Computed values

## BeCdSSe (No. 156)
PBEsol results
Debye temperature ΘD from the average sound velocity: 282.7 K

## wurtzite SZn, +0.75% biaxial strain in the (0001) plane
LDA results
mean atomic volume: 18.9 Å^3/atom
lab value: unstrained SZn (P63mc): volume = 19.81 Å³/atom (diffraction)

## CuNiSn2 (No. 164)
PBEsol results
mean atomic volume: 17.4 Å^3/atom

## AgCl2K (No. 123)
PBE results
remark: doubtful: the cell and its end members may not have kept one structure
mixing energy relative to AgCl and KCl in the Fm-3m structure: 65.66 meV atom⁻¹

## β-Sn (No. 141)
PBEsol results
a-axis lattice constant: 5.825 Å
c: 3.167 Å
theoretical density: 7.338 g/cm³
avg. NN distance rNN: 3.018 Å
min. Sn–1NN distance: 3.018 Å
longest Sn bond length in the first coordination shell: 3.167 Å
lab value: a = 5.831, c = 3.182 Å (βSn, in Ni-P-Sn multiphase sample, may dissolve Ni, XRD), density = 7304 kg/m³ (293 K)

## Br5ClCs2Sn (No. 107)
PET-OMat-S (machine-learned potential) results
G_Hill: 3.83 GPa
isotropic Young's modulus in the Voigt–Reuss–Hill (VRH) scheme: 9.90 GPa
largest normal-mode wavenumber at the simulation cell's Brillouin-zone center: 256.7 cm^-1
mixing energy relative to Cs2SnCl6 and Cs2SnBr6 in the Fm-3m structure: 1.618 meV atom⁻¹
Poisson's ratio (Voigt–Reuss–Hill average): 0.291
polycrystalline longitudinal sound velocity: 1.835 km s⁻¹

## β-cristobalite O2Si (No. 122)
PBEsol results
Debye temperature ΘD from the average sound velocity: 470.3 K
lab value: O2Si (hexagonal): Debye temperature = 602 K (from elastic constants)

## Mo (No. 229)
PBEsol results
compression modulus: 281 GPa
lab value: bulk modulus = 273 GPa (bcc, powder, 300 K, synchrotron XRD in diamond anvil cell)

## AlAs2Ga2P (No. 119)
PBEsol results
orientationally averaged effective hole mass (harmonic average): 0.171 m_0
G_Hill: 44.63 GPa
isotropic Young's modulus in the Voigt–Reuss–Hill (VRH) scheme: 111.7 GPa
elastic stiffness constant C11: 142.9 GPa
elastic stiffness constant C12: 27.37 GPa

## hcp Y (P63/mmc), +1.5% biaxial strain in the (0001) plane
PBE results
mean atomic volume: 33.5 Å^3/atom
lab value: unstrained Y (P63/mmc): volume = 33.18 Å³/atom (diffraction)

## InSb-I
PBEsol results
G_Hill: 20.28 GPa
isotropic Young's modulus in the Voigt–Reuss–Hill (VRH) scheme: 52.51 GPa
elastic stiffness constant C11: 60.53 GPa
elastic stiffness constant C12: 33.57 GPa
elastic stiffness constant C44: 26.67 GPa
largest normal-mode wavenumber at the simulation cell's Brillouin-zone center: 172.2 cm^-1
lab value: shear modulus = 23 GPa (isotropic average), Young's modulus = 61.9 GPa (zincblende, isotropic polycrystal average), C11 = 69.18 GPa (zinc blende), C12 = 36.7 GPa (zincblende, 298 K), C44 = 30.2 GPa (cubic ZnS structure)

## rock-salt MgO
PBEsol results
a-axis lattice constant: 4.210 Å
theoretical density: 3.588 g/cm³
avg. NN distance rNN: 2.105 Å
mean interatomic distance between magnesium and its 6 nearest neighbouring atoms: 2.105 Å
lab value: a = 4.21 Å (rock-salt, 298 K), density = 3.583 g/cm³ (periclase)